First-principles data

Formula & Symmetry & System & Functional & Remark & Result & measured \\
\hline
NbCoCu4 & F-43m & - & rSCAN & doubtful: it includes the strain energy of another functional's geometry & E_f 0.14 eV atom⁻¹ & - \\
cinnabar (HgS) & P3221 & +1.6% biaxial strain in the (11-20) plane & PET-MAD-S 1.6+D3(BJ) (machine-learned potential) & - & lowest zone-center optical phonon frequency (negative if imaginary) 36.43 1/cm & - \\
AgAsO2 & P21/m & - & DFT (r2SCAN) & doubtful: it relaxed to a cell whose proportions differ from the given one's by over 8% & E_f -0.77 eV atom⁻¹ & - \\
ZrPd3 & Pm-3m, cubic & - & optB88-vdW & - & calculated band-gap energy 0.00 eV & - \\
Al4NP2As & Amm2, orthorhombic & - & vdW-DF-cx & doubtful: it includes the strain energy of another functional's geometry & E_f -0.56 eV atom⁻¹ & - \\
Zr3WIn2C2 & P3m1 & - & DFT (r2SCAN) & - & crystallographic density Dx 8.557 g/cm3; ⟨dNN⟩ 2.450 Å; cell length a 3.294 Å; lattice parameter c 14.69 Å; average nearest-neighbor distance at the 3-coordinate W site 2.169 Å & - \\
zinc tin phosphide & P-4m2, tetragonal & +1.6% biaxial strain in the (001) plane & DFT (r2SCAN) & - & average lattice thermal conductivity at 300 K 40.60 W/(m·K); phonon thermal conductivity perpendicular to the c-axis at 300 K 42.15 W/(m·K); c-axis κ_lat at 300 K 37.51 W/(m·K); κl,avg (300 K, no isotope scattering) 47.63 W/(m·K) & unstrained ZnSnP2 (I-42d): thermal conductivity 4.2 W/(m K) (polycrystal, 300 K, flash thermal diffusivity) \\
Ta2GeC & P63/mmc, hexagonal & - & hybrid DFT (HSE06) & - & volume 14.1 Å³ per atom & - \\
ordered AlSb0.5As0.5 & P-4m2, tetragonal & 2 + 2 superlattice & PBE0 & - & calculated band-gap energy 2.47 eV & - \\
TiAuGa2 & P4/mmm & on the lattice of TiAuAl2 & DFT (PBEsol) & - & lowest zone-center optical phonon frequency (negative if imaginary) 89.12 1/cm & - \\
Zn3AsBr2Cl & Pm, monoclinic & - & DFT-LDA & doubtful: it includes the strain energy of another functional's geometry & enthalpy of mixing ΔH_mix from the Pm end members Zn3AsCl3 and Zn3AsBr3 -0.456 meV per atom & - \\
Sr2CoAuN & P4/mmm, tetragonal & - & DFT (PBEsol) & - & second-order elastic constant C33 286.6 GPa; second-order elastic constant C44 28.52 GPa; Poisson's ratio (Voigt–Reuss–Hill average) 0.277; speed of sound (longitudinal, polycrystalline) 4.217 km s⁻¹; polycrystalline shear wave velocity 2.344 km s⁻¹; θD from the mean sound velocity 286.5 K & - \\
LaScPtSi2 & I-4m2, tetragonal & - & DFT (PBEsol) & - & K0 118 GPa & - \\
ordered In0.4Al0.6N & I-4m2, tetragonal & - & r2SCAN0 & - & volume 12.1 Å³ per atom & - \\
LiVPtZn & F-43m, cubic & - & DFT (r2SCAN) & doubtful: the gap is so narrow that the bands may be inverted & hole eff. mass (directional harmonic avg.) 0.205 m_0 & - \\
Ba2YSbO6 & R-3, rhombohedral & - & GAM & - & volume 15.4 Å³ per atom & - \\
ordered In0.2Al0.8N & Imm2, orthorhombic & - & DFT (PBEsol) & - & E_f -1.13 eV atom⁻¹ & - \\
AgCuAl2S4 & I-42m, tetragonal & - & DFT (PBEsol) & - & E_f -0.78 eV atom⁻¹ & - \\
Pd3Mg2In & P-3m1, trigonal & - & OFR2 & - & E_f -0.67 eV atom⁻¹ & - \\
KCe2FeO6 & R-3, rhombohedral & - & DFT (PBEsol) & doubtful & net spin moment 0.50 μ_B/atom & - \\
Sc2ZnAl & P4/mmm, tetragonal & - & DFT (r2SCAN) & - & lowest zone-center optical phonon frequency (negative if imaginary) 151.5 1/cm & - \\
NaTaOCl4 & C2, monoclinic & - & HSE06+D3(BJ) & without LO-TO splitting & ω_max(Γ) 559 1/cm & - \\
LaScSe2 & R-3m, rhombohedral & - & DFT (r2SCAN) & - & electrical resistivity at 300 K 31.6 μΩ-cm & - \\
Zn3ScAlS6 & R3m & - & HSE06+D3(BJ) & - & calculated lowest direct band-gap energy E_dir 2.250 eV & - \\
RhPt5 & C2/m, monoclinic & +1.2% uniaxial strain along [100] & DFT (r2SCAN) & - & maximum distance from Pt to its first-shell neighbors 2.817 Å; average transverse strain -0.455 % & - \\
PbGeSi3 & R3m, rhombohedral & - & DFT (PBEsol) & - & electronic DOS in a window of about ±0.2 eV centered on the Fermi energy 0.140 states/eV per atom & - \\
LaRhAs & I41md, tetragonal & -2.25% biaxial strain in the (001) plane & SOGGA & - & volume 20.8 Å³ per atom & unstrained LaRhAs (I41md): volume 21.84 Å³/atom (diffraction) \\
La2AgAl7 & P-4m2, tetragonal & - & DFT (PBEsol) & - & lowest zone-center optical phonon frequency (negative if imaginary) 53.93 1/cm; basal-plane ρe-ph at 300 K 38.91 μΩ-cm; 300 K lattice-scattering resistivity along c 50.52 μΩ-cm; λe-ph 0.262; electron MFP at 300 K 8.524 nm & - \\
CuZnIn & F-43m, cubic & - & DFT (r2SCAN) & - & crystallographic density Dx 7.506 g/cm3; ⟨dNN⟩ 2.597 Å; cell length a 5.997 Å; average nearest-neighbor distance at the 8-coordinate Cu site 2.597 Å & - \\
AlVO4 & P2/c & - & TASK & doubtful & hole eff. mass (directional harmonic avg.) 1.089 m_0 & - \\
scandium arsenate & Cmmm, orthorhombic & - & WC & - & E_f -2.18 eV atom⁻¹ & - \\
SrEuIr4Ge4 & Cmmm, orthorhombic & - & HISS & - & electronic DOS in a window of about ±0.2 eV centered on the Fermi energy 0.203 states/eV per atom; spin polarization ratio near the Fermi energy 4.40 %; maximum atom-resolved spin moment 6.963 μ_B & - \\